Simulation summary

At the DFT (PBE) level, hcp Ag in P63/mmc shows a near-Fermi-level density of states (DOS, window half-width ≈ 0.2 eV) of 0.283 states/eV per atom, an average electron speed at the Fermi level of 13.52 10⁵ m/s, a direction-averaged Drude plasma frequency of 8.932 eV, a bare in-plane plasma frequency ω_p,ab of 8.959 eV, a c-axis unscreened plasma energy of 8.876 eV and a directionally averaged resistivity–mean free path product of 8.623 10⁻¹⁶ Ω m². Experiment gives Ag (Fm-3m) a plasma energy of 9 eV (approximate, Drude plasma energy), a plasma energy of 9.2 eV (optical constants) and a plasma energy of 9.17 eV (Drude fit to measured dielectric function). According to SevenNet-0+D3(BJ) (machine-learned potential), Ba3HfZr2O9 in P4/mmm has a V/N of 15.0 A^3/atom. At the DFT-LDA level, InAl2AsSb2 in Cm shows a minimum optical phonon frequency ω_min at the Γ point (imaginary modes negative) of 51.29 cm-1. At the revPBE level, Fe2CoNiB2 in Fmm2 (+2.25% biaxial strain in the (001) plane) shows a total magnetic moment per atom of 0.82 μ_B/atom. According to revTPSS, Ca in P63/mmc has a near-Fermi-level density of states (DOS, window half-width ≈ 0.2 eV) of 1.284 states/eV per atom and an average electron speed at the Fermi level of 3.152 10⁵ m/s. At the DFT (PBEsol) level, SiO2 in Pna21 (+2.4% uniaxial strain along [001]) shows a V/N of 15.3 A^3/atom. In the lab, unstrained SiO2 (P3121) shows a volume of 12.62 Å³/atom (diffraction). At the DFT (PBEsol) level, PbSiH8 in Amm2 shows a V/N of 9.2 A^3/atom. At the DFT (PBE) level, PdCuAl2 in P-3m1 (remark: without LO-TO splitting) shows a highest-frequency Γ mode without LO–TO splitting of 263 cm-1. At the MEAM (force field) level, hcp Ir in P63/mmc shows a G_Hill of 222.0 GPa, an aggregate Young's modulus Y (VRH) of 555.4 GPa, a total energy with respect to the face-centered cubic phase of 39.87 meV/atom, a ν_VRH of 0.251, a polycrystalline P-wave velocity of 5.442 km/s and a S-wave velocity of the polycrystalline material of 3.139 km/s. In experiments on Ir (Fm-3m), the transverse speed of sound is 3.145 km/s (298 K, quasi-isotropic). In experiments on Ir (fcc, Fm-3m), the shear modulus is 220 GPa, the Young's modulus is 528 GPa (293 K), the Poisson's ratio is 0.26 (293 K) and the longitudinal speed of sound is 5380 m/s (293 K). At the BLYP level, TiSiO4 in F-43m (remark: without LO-TO splitting) shows a highest-frequency Γ mode without LO–TO splitting of 1037 cm-1. At the DFT (PBEsol) level, a 2D sheet of In6TeS5 (+1.5% uniaxial strain along a shortest lattice vector) (remark: doubtful) shows an electron affinity (EA) of 4.51 eV. According to vdW-DF-cx, Ti2CrN3 in C2/m (+4.5% shear strain between [010] and [001]) has a near-Fermi-level density of states (DOS, window half-width ≈ 0.4 eV) of 0.452 states/eV per atom, a spin polarization around the Fermi energy of -8.51 % and a maximum local spin moment of 1.623 Bohr magnetons. According to DFT (PBEsol), IrCo6 in Cmcm has a V/N of 11.7 A^3/atom. According to PBE+D3(BJ), InTe in P63/mmc has a V/N of 35.3 A^3/atom. In experiments on InTe (Fm-3m), the volume is 29.22 Å³/atom (diffraction). At the DFT (PBE) level, HfZrNbN3 in P-3m1 (+2% uniaxial strain along [11-20], other dimensions held) shows a near-Fermi-level density of states (DOS, window half-width ≈ 0.4 eV) of 0.407 states/eV per atom, a strain energy E_s of 5.671 meV/atom and a uniaxial tensile stress (negative in compression) of 8.038 GPa. According to DFT (PBE), fluorite CeO2 (+4.5% shear strain between [110] and [001]) has a mean distance to the closest neighbouring atom of 2.320 angstrom, a minimum first-shell distance around Ce of 2.320 angstrom and a distance from cerium to the furthest atom in its first coordination sphere of 2.413 angstrom.